DFT results

hcp niobium was studied in TPSS, where its volume equals 18.4 Å³/atom. Experiment gives Nb (Im-3m) a volume of 17.98 Å³/atom (diffraction). Na2TaNbO6 (No. 123) (uniaxial strain ∥ [100]: -1.5%) was studied in PET-OMat-S (machine-learned potential), where its volume equals 12.6 Å³/atom. Within CHGNet 0.3.0 (machine-learned potential), Fe2P-type barium chloride (uniaxial strain ∥ [0001]: -3%) is found to have a volume of 30.1 Å³/atom. As measured, unstrained BaCl2 (Fm-3m) has a volume of 32.95 Å³/atom (diffraction). Within DFT-LDA, ordered Sn0.625Ge0.375 (No. 215) is found to have a volume of 28.7 Å³/atom. Within GGA-PBEsol, ordered Mg0.5Zn0.5O (No. 160) ((0001)-plane biaxial strain: -1.2%) is found to have a volume of 11.7 Å³/atom. InBN2 (No. 8) was studied in MACE-MPA-0 (machine-learned potential), where its volume equals 11.8 Å³/atom. Within GGA-PBEsol, KBiTi2O6 (No. 123) (at 5 GPa) is found to have a volume of 11.5 Å³/atom. Within PET-OMat-S+D3(BJ) (machine-learned potential), Zr3N4 (Fd-3m) is found to have a volume of 13.5 Å³/atom. Measurements on Zr3N4 (I-43d) find a volume of 10.94 Å³/atom (diffraction). W2MoPd3Si3 (No. 107) was studied in r²SCAN, where its volume equals 14.4 Å³/atom. HfSeTe (No. 156) was studied in DFT-LDA, where its volume equals 25.5 Å³/atom. Within GGA-PBE, cubic Laves phase NbCr2 ((111)-plane biaxial strain: -2%) is found to have a volume of 13.7 Å³/atom. As measured, unstrained NbCr2 (Fd-3m) has a volume of 14.13 Å³/atom (diffraction). Within DFT-LDA, GaSi11 (Cm) is found to have a volume of 15.0 Å³/atom. Mg2BiNbN4 (No. 119) was studied in GGA-PBE, where its volume equals 12.5 Å³/atom. RuCo3Si4 (No. 146) was studied in PET-OMat-S (machine-learned potential), where its volume equals 11.5 Å³/atom. ordered Si0.5Sn0.5 (No. 160) was studied in r2SCAN+rVV10, where its volume equals 27.0 Å³/atom. Within MACE-MPA-0 (machine-learned potential), Li2AgP (No. 194) (at 4.5 GPa) is found to have a volume of 14.7 Å³/atom.